{"compound": "LuSc2F9", "space_group": "Cmmm, No. 65", "system": "neutral F-site vacancy (V_{F}) (site 3 of 4), 24-atom supercell", "method": "r2SCAN", "calculated widest gap in the density of states around E_F [eV]": 4.662, "calculated electronic gap between occupied and empty levels [eV]": 0.976}
{"compound": "HfTi3O8", "space_group": "P2/m, No. 10", "system": "N atom occupying an O lattice site (N_{O}) (site 1 of 4), dopant: N, 12.5%", "method": "HSE06", "remark": "doubtful", "calculated widest gap in the density of states around E_F [eV]": 1.380}
{"compound": "GeSiC2", "space_group": "P-4m2, No. 115", "system": "Bi atom occupying a Ge lattice site (Bi_{Ge}), site fraction 1/8", "method": "LDA", "calculated widest gap in the density of states around E_F [eV]": 1.443, "calculated electronic gap between occupied and empty levels [eV]": 0.000}
{"compound": "WMoS3Te", "space_group": "P3m1", "method": "HSE06", "calculated widest gap in the density of states around E_F [eV]": 0.698, "calculated electronic gap between occupied and empty levels [eV]": 0.698}
{"compound": "Bi3Te2Se", "space_group": "P3m1", "system": "Br substituting for Se (site 1 of 2), 1 in 6", "method": "HSE06", "calculated widest gap in the density of states around E_F [eV]": 0.422, "calculated electronic gap between occupied and empty levels [eV]": 0.000}
{"compound": "Al4GaN5", "space_group": "R-3m, No. 166", "method": "HSE06", "calculated widest gap in the density of states around E_F [eV]": 4.646, "calculated electronic gap between occupied and empty levels [eV]": 4.646}
{"compound": "zinc gallium oxide", "space_group": "I41/amd, No. 141", "method": "PBE+D2", "calculated widest gap in the density of states around E_F [eV]": 2.316, "calculated electronic gap between occupied and empty levels [eV]": 2.316}
{"compound": "BeTeO4", "space_group": "I-4, No. 82", "method": "r²SCAN+D3(BJ)", "calculated widest gap in the density of states around E_F [eV]": 3.507, "calculated electronic gap between occupied and empty levels [eV]": 3.507}
{"compound": "Al3GaO6", "space_group": "Cm, No. 8", "system": "Si atom occupying an Al lattice site (Si_{Al}) (site 3 of 3), site fraction 1/12", "method": "PBE", "calculated widest gap in the density of states around E_F [eV]": 3.454, "calculated electronic gap between occupied and empty levels [eV]": 0.000, "experimental value": "Al3GaO6 (alloy, R-3c): band gap 7.88 eV (film, XPS energy-loss onset)"}
{"compound": "SnGeO4", "space_group": "P-421m", "system": "In substituting for Sn, 1 in 4", "method": "PBEsol", "calculated widest gap in the density of states around E_F [eV]": 1.104, "calculated electronic gap between occupied and empty levels [eV]": 0.000}
{"compound": "MgZnW2O8", "space_group": "P2", "system": "Cl substituting for O (site 3 of 4), 1 in 16", "method": "HSE06@PBE", "calculated widest gap in the density of states around E_F [eV]": 3.086, "calculated electronic gap between occupied and empty levels [eV]": 1.663, "total magnetic moment per cell [μB]": 1, "largest single-site spin moment (m_max) [μB]": 0.617}
{"compound": "MoSeTe", "space_group": "P-6m2, No. 187", "method": "PBEsol", "calculated widest gap in the density of states around E_F [eV]": 0.478, "calculated electronic gap between occupied and empty levels [eV]": 0.478}
{"compound": "MgO", "space_group": "Fm-3m", "system": "F substituting for O, 1 in 16", "method": "r²SCAN0", "remark": "doubtful: the moment doesn't fit the electron count, so bands are partly filled on this k-mesh", "calculated widest gap in the density of states around E_F [eV]": 6.040, "calculated electronic gap between occupied and empty levels [eV]": 0.000, "total magnetic moment per cell [μB]": 0.750, "largest single-site spin moment (m_max) [μB]": 0.018, "experimental value": "undoped MgO (Fm-3m): band gap 7.8 eV (direct)"}
{"compound": "GaAl5N6", "space_group": "Cm, No. 8", "system": "neutral Ga on the Al site (Ga_{Al}) (site 3 of 5), 36-atom supercell", "method": "PBE", "calculated widest gap in the density of states around E_F [eV]": 3.481, "calculated electronic gap between occupied and empty levels [eV]": 3.481}
{"compound": "InGaP2", "space_group": "Pmn21", "system": "neutral P-on-In antisite, under -2.25% of biaxial strain in the (001) plane, 32-atom cell", "method": "r2SCAN", "calculated widest gap in the density of states around E_F [eV]": 0.461, "calculated electronic gap between occupied and empty levels [eV]": 0.275, "experimental value": "undoped Ga0.5In0.5P (alloy, F-43m): band gap 1.85 eV (direct)"}
{"compound": "Sc2O3", "space_group": "C2/m", "system": "N substituting for O (4-fold site), 1 in 18", "method": "PBEsol", "calculated widest gap in the density of states around E_F [eV]": 2.628, "calculated electronic gap between occupied and empty levels [eV]": 0.378, "experimental value": "undoped Sc2O3 (bixbyite, Ia-3): band gap 6.3 eV"}